Crystal; Space group; System; Functional; Remark; Result; lab value
aluminum arsenide; -; -; PET-MAD-S 1.6 (machine-learned potential); -; formation enthalpy -0.61 eV atom⁻¹; formation enthalpy = -116.3 kJ/mol, or -0.6027 eV/atom (zincblende, 300 K)
ordered Ge0.25Si0.75 (100) surface; P2/m, no. 10; 12.8 Å layer with hydrogen surface passivation; GGA-PBE; -; "slab thickness between the outermost non-H nuclei 10.37 Å; minimum pair distance r_min (H atoms omitted) 2.360 Å"; -
Sr2ZrTiO6; I4/m, no. 87; -; SevenNet-0 (machine-learned potential); -; atomic volume 13.3 Å³/atom; -
tungsten disulfide; P6_3/mmc, no. 194; ultrathin sheet, 3-layer stack; DFT-LDA; -; electron affinity (EA) 4.30 eV; WS2 (R3m): electron affinity = 3.62 eV (film, 1 layer, inverse photoemission with UPS)
AuCu5 (001) surface; P2/m, no. 10; 6.4 Å thick film; GGA-PBE; -; calculated E_g 0.00 eV; -
GeSi2C2Sn; I-4m2, no. 119; -; DFT-LDA; -; density of states within about 0.4 eV of the Fermi energy 0.129 states/eV per atom; -
YSc2In2N5; C2/m, no. 12; -; GGA-PBE; -; "a 10.81 Å; unit-cell parameter b 3.320 Å; c 8.108 Å; crystal density 6.236 g cm⁻³; average nearest-neighbor distance ⟨d_NN⟩ 2.283 Å; conventional unit-cell parameter β 118.9 degrees"; -
Fe3Co2Ni (110) surface; P4/mmm, no. 123; 8.1 Å thick film; GGA-PBE; -; work function 4.75 eV; -
TiSi2; -; (001) film, about 9 Å thick; GGA-PBEsol; -; work function 3.72 eV; -
β-lead(II) oxide; Pbcm, no. 57; ultrathin sheet, 1 layer thick; PBE+D3(BJ); -; "average nearest-neighbor distance ⟨d_NN⟩ 2.245 Å; vertical height h between the lowest and highest atoms 2.723 Å; a 4.783 Å; unit-cell parameter b 5.606 Å"; -
Co2FeAl; Fm-3m; (110) surface, 8.0 Å film; GGA-PBEsol; -; specific surface energy 2.61 J/m²; -
ruthenium dioxide; P4_2/mnm, no. 136; -; GGA-PBEsol; -; atomic volume 10.3 Å³/atom; volume = 10.45 Å³/atom (diffraction)
Ru2B3; P63/mmc; -; GGA-PBE; -; density of states within about 0.2 eV of the Fermi energy 0.205 states/eV per atom; -
ordered Ga0.5Al0.5Sb; Cm, no. 8; neutral Ga vacancy (site 1 of 3), relative to the pure elements, supercell of 36 atoms; DFT-LDA; doubtful; defect formation energy 2.08 eV; -
NaLiSiH6 (110) surface; F-43m, no. 216; 10.0 Å thick film; DFT-LDA; -; electron affinity (EA) 3.20 eV; -
CoNiAl2; Cmcm; (001) surface, 6.1 Å film; EAM (force field); -; specific surface energy 2.56 J/m²; -
FeCu; P4/mmm, no. 123; -; PW91; -; net spin moment 1.38 μB/atom; FeCu (alloy, Fm-3m): saturation moment per atom = 1.162 μB (0 K, saturation magnetization)
NiIrGeSi; Pmm2, no. 25; -; GGA-PBE; doubtful: the cell and its end members may not have kept one structure; mixing energy relative to Ni2GeSi and Ir2GeSi in the Pmm2 structure -34.76 meV per atom; -
Ga2AlN3; P3m1, no. 156; neutral N vacancy (site 5 of 6), 36 atoms per supercell; GGA-PBE; -; "net spin magnetization integrated over the cell 1 μ_B; maximum site-projected spin moment 0.116 μ_B"; -
C40 vanadium disilicide (0001) surface; -; 6.3 Å thick film; GGA-PBEsol; -; work function 4.20 eV; VSi2 (P6222): work function = 3.2 eV (298 K)
ordered PbS0.75Se0.25; Cmmm, no. 65; Al dopant on a Pb site (next to 5 S and 1 Se), +1.5% biaxial strain in the (001) plane (cubic {110}), 25% Al substitution; GGA-PBE; -; "avg. dopant–NN distance (6 neighbors) 2.774 Å; change in average atomic volume -8.850 %"; -
NaScO2; R-3m, no. 166; Hf dopant on a Sc site, 7.69% Hf-doped, under +4.5% (0001) epitaxial strain; GGA-PBEsol; -; "calculated widest gap in the density of states around E_F 4.060 eV; calculated gap between the highest occupied and lowest unoccupied levels 0.000 eV"; -
Sn3GeO8; C2/m; V substituting for Sn (site 1 of 2), 1 in 12; r²SCAN; -; "a 9.251 Å; unit-cell parameter b 6.222 Å; c 4.674 Å; avg. dopant–NN distance (6 neighbors) 1.950 Å; change in average atomic volume -1.250 %"; -
GaAlNP (010) surface; Cm, no. 8; 8.7 Å thick film; WC; -; electron affinity (EA) 3.98 eV; -